First-principles data

| crystal | space group | case | functional | remark | calculated band gap [eV] | experiment |
|---|---|---|---|---|---|---|
| ZrHf₄Co | P4/mmm | -1.2% [001] uniaxial strain | HSE06 | - | 0.00 | - |
| Al₅As₂Sb₃ | R3̄m | +2% [0001] uniaxial strain | r²SCAN | - | 0.00 | - |
| Mn₃PtN | P4̄m2 | - | HSE06 | - | 0.00 | - |
| In₄GeSb₂Se | I4̄2m | - | vdW-DF2 | - | 0.00 | - |
| Nb₂VNi | Ama2 | -1.6% [010] uniaxial strain | PBEsol | - | 0.00 | - |
| CuP₂MoSe₆ | C2/c | - | HSE06 | - | 1.19 | - |
| Ca3Fe2O5Cl2 | I4/mmm | - | mBEEF | - | 0.00 | optical gap 2.08 eV (from a direct-gap Tauc fit, at an unstated temperature, by optical absorption) |
| NbIr₂Al | Fm3̄m | - | LDA | - | 0.00 | - |
| K₄CuAgSbBi | Cm | +1% [001] uniaxial strain | PBEsol | - | 1.00 | - |
| BaGe₂As₂ | P4₂mc | +1.5% shear, axes [001] and [100] | HSE06 | - | 0.73 | - |
| NiAs-type IrSn | - | external pressure of 12 GPa | r2SCAN+rVV10 | - | 0.00 | - |
| W₂RuAg | Pmm2 | external pressure of 4 GPa | BEEF-vdW | - | 0.00 | - |
| Cs₂NaMnH₆ | P3̄m1 | -3% (0001) biaxial strain | HSE06 | doubtful: the k-points may have missed a band edge, or a crossing of bands | 2.72 | - |
| ScAuP₂Se₆ | P3̄1c | - | Hartree-Fock | - | 8.55 | - |
| In₄AlP₂Sb₃ | C2 | +5.4% shear, axes [001] and [010] | HSE06 | - | 0.86 | - |
| C₈H₄P₂ | P2₁/c | - | rVV10 | doubtful: it relaxed to a cell whose proportions differ from the given one's by over 8% | 1.63 | - |
| D022 NbPd3 | I4/mmm | at 8 GPa | HSE06 | - | 0.00 | - |
| MgHg₂S₃ | Cm | Cm-type ordering | DD-PBE0 | - | 1.10 | - |
| C₄H₈N₃O₄P | P1 | - | B3PW91 | - | 5.00 | - |
| C₆H₃I₂NTe₃ | P1̄ | - | HSE06+D3(BJ) | doubtful | 0.19 | - |
| CaNb2S6 | C2/m | - | SCAN | - | 1.17 | - |
| SrZn₂InGe | I4mm | - | PBEsol | - | 0.00 | - |
| TiRhPtCu | Pmmm | external pressure of 1.5 GPa | HSE06 | - | 0.00 | - |
| V₂Rh₃Pt | Cmmm | - | PBEsol | - | 0.00 | - |